Computed values

| Formula | Space group | Case | Functional | Remark | Result | measured |
|---|---|---|---|---|---|---|
| Ti3VRu2Si4 | Amm2 | +1.5% uniaxial strain along [010] | DFT (PBEsol) | - | volume 14.1 Å³/atom | - |
| Ta2Sn2S7Se | P3m1 | at 0.5 GPa | TM | - | calculated band gap 0.00 eV | - |
| C6Al2Cl10N2S4 | P-1 | -2% uniaxial strain along [001] | DFT-LDA | doubtful | mean electron effective mass 2.21 m_e | - |
| HgTe | P6_3/mmc | pressurized to 4 GPa | AM05 | doubtful | density of states within about 0.2 eV of the Fermi level 0.396 states/eV per atom | - |
| AuRhO2 | P6_3/mmc | - | r2SCAN meta-GGA | - | bulk modulus 189 GPa | - |
| SrRuSn3 | I4mm | in the SrNiSn3 lattice | optB88-vdW | - | calculated band gap 0.00 eV | - |
| PbFBr | P4/nmm | - | HSE06 hybrid DFT | - | calculated smallest direct gap 3.505 eV | - |
| HfSn2SiO8 | Immm | - | HSE06@PBE | - | calculated band gap 3.97 eV | - |
| Hf3NbC3N | Amm2 | - | DFT-LDA | doubtful: it includes the strain energy of another functional's geometry | formation energy -1.23 eV/atom | - |
| delta2-MoN | - | pressurized to 1.5 GPa | MS0 | - | volume 9.9 Å³/atom | MoN (P63mc) at ambient pressure: volume = 10.01 Å³/atom (diffraction) |
| C12F8N4O2 | C2/m | - | HSE06+D3(BJ) | - | formation energy -0.48 eV/atom | - |
| LuTaO4 | Cmc2_1 | uniaxial strain ε = +3% along [001] | HSE06 hybrid DFT | - | calculated band gap 5.05 eV | - |
| Cs2Zn2AsP | P-6m2 | - | HSE06 hybrid DFT | - | calculated smallest direct gap 1.139 eV; median energy of the optical transitions 4.355 eV | - |
| β-O | - | ε_biax = +2% in the (0001) plane, all other strains zero | DFT-LDA | doubtful | hole mass (harmonic mean over directions) 3.256 m_e | - |
| TiCo3Pt5 | Imm2 | - | EAM (force field) | without LO-TO splitting | highest zone-center phonon frequency 276 cm-1 | - |
| Zn2SbTi3O8 | R-3m | - | r2SCAN+SOC | - | calculated band gap 0.00 eV | - |
| NiAs-type CrS | - | in the NbS lattice | DFT-LDA | - | density of states within about 0.2 eV of the Fermi level 1.211 states/eV per atom; mean Fermi velocity 2.227 10⁵ m/s; spin polarisation near the Fermi level 26.10 %; largest spin moment on one atom 2.357 μB | unstrained CrS (monoclinic, C2/c): ordered moment = 3.4 μB (for Cr, neutron diffraction) |
| CaSnS2 | Fd-3m | - | DFT-LDA | doubtful: it includes the strain energy of another functional's geometry | formation energy -1.53 eV/atom | - |
| RuCu11 | C2/m | - | r2SCAN meta-GGA | - | volume 11.7 Å³/atom | - |
| dimorphite (As4S3) | - | ε_biax = +1% in the (001) plane, all other strains zero | SCAN | - | mean electron effective mass 1.11 m_e | - |
| PbSiTeO6 | P-6c2 | - | r2SCAN meta-GGA | - | elastic constant C13 63.84 GPa; elastic constant C33 151.5 GPa; elastic constant C44 36.40 GPa; Poisson's ratio (Hill average) 0.310; longitudinal speed of sound in a polycrystal 5.562 km/s; transverse speed of sound in a polycrystal 2.919 km/s | - |
| Rb2Li2ZrS4 | P1 | - | optB88-vdW | doubtful: it includes the strain energy of another functional's geometry | formation energy -1.59 eV/atom | - |
| C2N2S3 | Pnma | pressurized to 8 GPa | r2SCAN+D3(BJ) | - | hole mass (harmonic mean over directions) 1.660 m_e | - |
| Mn2FeSi | F-43m | - | HSE06 hybrid DFT | doubtful: it includes the strain energy of another functional's geometry | formation energy 0.23 eV/atom | - |
| NaBiTi2O6 | C2/m | - | DFT (PBEsol) | - | volume 15.2 Å³/atom | - |
| CdZn5Ga4 | R-3m | - | DFT (PBEsol) | - | lowest optical phonon at the zone centre (negative if imaginary) 33.44 cm⁻¹ | - |
| InSc3N4 | R3m | - | DFT (PBEsol) | - | volume 14.5 Å³/atom | - |
| LaPdAuSn2 | P4/nmm | uniaxial ε_[110] = +1.5%, ε_⊥ = 0 | vdW-DF-C09 | - | density of states within about 0.2 eV of the Fermi level 0.413 states/eV per atom; energy relative to the unstrained cell 2.038 meV/atom; uniaxial stress, positive in tension 1.847 GPa | - |
| Ni3Ga | I4/mmm | uniaxial ε_[110] = +1.5%, ε_⊥ = 0 | PET-MAD-S 1.6 (machine-learned potential) | - | energy relative to the unstrained cell 2.176 meV/atom; uniaxial stress, positive in tension 4.161 GPa | - |
| AsO | C2/c | pressurized to 3 GPa | rev-vdW-DF2 | - | mean electron effective mass 0.73 m_e | - |
| ZrN2O6F2 | P-3m1 | - | RPA@r2SCAN | - | formation energy -0.82 eV/atom | - |
| RbNiF6 | R-3m | in the RbPdF6 lattice | optPBE-vdW | - | density of states within about 0.2 eV of the Fermi level 1.070 states/eV per atom; spin polarisation near the Fermi level -88.88 %; largest spin moment on one atom 0.303 μB | - |